Computed values

compound, symmetry, system, theory, result, measured
CaMg2Pd, Cmcm, -, DFT (r2SCAN), density 3.51 g/cm^3; E_hull (compound itself excluded from the hull) -9 meV atom⁻¹; crystal binding energy relative to isolated atoms 2.88 eV/atom; DOS at EF 0.56 per eV per atom, -
MnWSb, F4̄3m, -, DFT (r2SCAN), formation energy 0.26 eV/atom, -
MgDy₂Si₂, P4/mbm, -, DFT (r2SCAN), cell volume per atom 21.5 Å3/atom, volume 21.36 Å³/atom (diffraction)
Os₄CeP₁₂, Im3̄, -, DFT (r2SCAN), modulus of rigidity (G) 131 GPa; modulus of elasticity 320 GPa, -
GaNiNb, F4̄3m, -, r2SCAN+rVV10, cell volume per atom 15.4 Å3/atom, -
La2C2I, C2/m, -, "a learned potential, on a structure that the potential relaxed and DFT didn't", "equilibrium volume V0 from ML force field relaxation only (no DFT relaxation) 23.40 Å3/atom; E_f (MLIP energy and geometry, not DFT-relaxed) -0.854 eV/atom; MLIP energy above competing phases (MLIP-relaxed structure, no DFT relaxation) 14 meV atom⁻¹", -
Sn₂CuNi, P6₃/mmc, spin polarization neglected, DFT (r2SCAN), density 8.14 g/cm^3; crystal binding energy relative to isolated atoms 3.86 eV/atom; DOS at EF 0.306 per eV per atom, -
ThSn, Fm-3m, -, linear response in PBEsol, electron-phonon coupling constant 0.10, -
SrB₂H₆, R3m, -, optB86b-vdW, cell volume per atom 10.2 Å3/atom, -
cubic Laves phase Pd₂Sr, Fd3̄m, -, DFT (PBEsol), net spin moment 0.00 Bohr magnetons per atom, -
Cu₂ZrMg, Fm3̄m, -, DFT (r2SCAN), solar-weighted absorptance of a planar surface 44 %; plasmonic quality factor −ε1/ε2 at 633 nm 0.04; optical reflectance for 633 nm light 46 %; visible light transmittance of a 10 nm thick film 33 %, -
Li2MgPb, Fm-3m, -, DFT (r2SCAN), net spin moment 0.00 Bohr magnetons per atom, -
SnSeS, P2₁/m, -, r2SCAN+rVV10, cell volume per atom 24.8 Å3/atom, -
Mg₂BaSb₂, P3̄m1, -, hybrid DFT (HSE06), calculated Eg^dir 2.11 eV, -
Lu₂CaSe₄, I4₁/amd, -, DD-r2SCANH with spin-orbit coupling, difference between the lowest direct and fundamental band gaps (E_dir − Eg) in DD-r2SCANH 0.00 eV, -
Na3NbO4, C2/m, -, DFT (r2SCAN), static dielectric constant ε0 13.2, -
Li2BeB, P21/m, -, DFT (r2SCAN), net spin moment 0.00 Bohr magnetons per atom, -
TiGaO₃I, R3̄, -, r2SCAN with independent particles and G0W0's gap, ε∞ (IPA) 3.36, -
NbS₂Br₂, C2/m, -, r2SCAN+rVV10, E_exf per unit area 14.4 meV/Å^2, -
Ra2Cd6As5, R-3m, -, r2SCAN+rVV10, density 6.98 g/cm^3; E_hull (compound itself excluded from the hull) 44 meV atom⁻¹; crystal binding energy relative to isolated atoms 2.60 eV/atom; DOS at EF 0.14 per eV per atom, -
Ir₄Os₃Co₂C, P3̄m1, -, DFT (r2SCAN), TDDFT reflectance at 58.4 nm 32.9 %; TDDFT reflectance at 30.4 nm 2.39 %; absorption length at 58.4 nm (TDDFT) 3.6 nm; absorption length at 30.4 nm (TDDFT) 15.1 nm, -
BaNaAs, P6̄2m, -, r2SCAN+rVV10, net spin moment 0.00 Bohr magnetons per atom, -
La2MgGeO6, R-3, -, hybrid DFT (HSE06), net spin moment 0.00 Bohr magnetons per atom, -
Zn₂Na₂Rb₄O₅, C2/m, -, r2SCAN+rVV10, cell volume per atom 18.6 Å3/atom, -
copper(I) selenocyanate (CuSeCN), P6₃mc, -, r2SCAN+D4, formation energy 0.27 eV/atom, -
Pd₄RbSi₄, I4/m, -, DFT (r2SCAN), solar-weighted absorptance of a planar surface 57 %; plasmonic quality factor −ε1/ε2 at 633 nm 0.00; optical reflectance for 633 nm light 45 %; visible light transmission (VLT) at 10 nm film thickness 23 %; variation of reflectance R with polarisation at 633 nm 8 points; imaginary part of the interband dielectric function averaged over 800–2500 nm 2.7, -
KCu4Te4Se, Immm, -, DFT (r2SCAN), min. optical phonon freq. 28 cm-1; frequency of the highest optical mode at q = 0 neglecting LO–TO splitting 220 cm-1; in-phase vibration frequency of K and its periodic replicas 77 cm-1, -
Sn₂SrBa₂O₇, I4/mmm, -, hybrid DFT (HSE06), calculated bandgap 3.81 eV, -
alpha-gallium germanium telluride, -, -, hybrid DFT (HSE06), calculated Eg^dir 0.56 eV, -
cubic bismuth dioxide, -, -, DFT (r2SCAN), cell volume per atom 13.5 Å3/atom, "BiO2 (P21/m): volume 23.80 Å³/atom (298 K, diffraction)"
TlBH4, P42/nmc, -, DFT (r2SCAN), formation energy -0.08 eV/atom, -
SnNa₄O₃, Cc, -, DFT (r2SCAN), density 3.25 g/cm^3; E_hull (compound itself excluded from the hull) -35 meV atom⁻¹; crystal binding energy relative to isolated atoms 3.55 eV/atom, -